Formula	Space group	Case	Theory	Remark	Calculated bandgap energy [eV]	experimental value
Ru<sub>4</sub>Pr<sub>3</sub>Ge<sub>13</sub>	Pm-3n	-	r²SCAN	4f levels left out	0.00	-
SrHf18C4N17	C2/m	-	r²SCAN	-	0.00	-
chalcopyrite-type ZnGeP<sub>2</sub>	-	-	DD-RSH-CAM with spin-orbit coupling	-	1.89	band gap = 2.0 eV (single crystal, absorption edge and electroreflectance)
Na₃ScF₆ (sodium hexafluoroscandate)	#148	-	HSE	-	9.13	-
NaSbS2	R-3	start: r²SCAN	GW (G0W0@r2SCAN)	-	2.99	NaSbS2 (monoclinic, C2/c): band gap = 1.73 eV (powder, 300 K, UV-Vis diffuse reflectance)
ZnLiKGeP<sub>4</sub>	I-4	-	r²SCAN	-	1.96	-
ordered MgSe<sub>0.5</sub>S<sub>0.5</sub>	Pmc2<sub>1</sub>	-	evGW0	-	5.24	-
Cu3AsSe2S2	C2	-	HSE	-	0.77	-
Ba21OSe6S8F12	P31m	-	HSE	-	3.05	-
Ni12Sb3As2	P2/m	-	r2SCAN+rVV10	-	0.00	-
Li8TlPb2BiO12	P2	-	G0W0 with spin-orbit coupling	-	2.40	-
WNb<sub>2</sub>O<sub>8</sub>	Pmn2<sub>1</sub>	-	HSE	-	3.41	-